Simulation summary

| formula | space group | method | result | observed |
|---|---|---|---|---|
| trigonal TiBeRbF$_{7}$ | P3 | r2SCAN+U | theoretical E$_{g}$^dir 5.50 eV | - |
| cubic OsNiBa$_{2}$O$_{6}$ | Fm-3m | r2SCAN+U | cell volume per atom 13.1 A^3/atom | OsNiBa2O6 (P-3m1): volume 13.36 Å³/atom (diffraction) |